Simulation summary

According to HSE06's gap, shifted by Allen-Heine-Cardona theory (PBEsol) and a learned potential's expansion (of a structure that only it relaxed), Br2KTl [P4/mmm, no. 123] has a calculated bandgap energy E_g at 300 K of 2.96 eV.
At the HSE06's gap, shifted by Allen-Heine-Cardona theory (PBEsol) and a learned potential's expansion (of a structure that only it relaxed) level, zinc-blende CdTe shows a calculated bandgap energy E_g at 300 K of 1.49 eV. As measured, CdTe (F-43m) has a band gap of 1.5 eV (sphalerite, at Γ).
According to HSE06's gap, shifted by Allen-Heine-Cardona theory (PBEsol) and a learned potential's expansion (of a structure that only it relaxed), Br3ClInK3 [Pm-3m, no. 221] has a calculated bandgap energy E_g at 300 K of 2.12 eV.
At the HSE06's gap, shifted by Allen-Heine-Cardona theory (PBEsol) and a learned potential's expansion (of a structure that only it relaxed) level, α-LiMgP shows a calculated bandgap energy E_g at 300 K of 2.04 eV. As measured, LiMgP (F-43m) has an optical gap of 2.43 eV (taken as a direct gap, at an unstated temperature).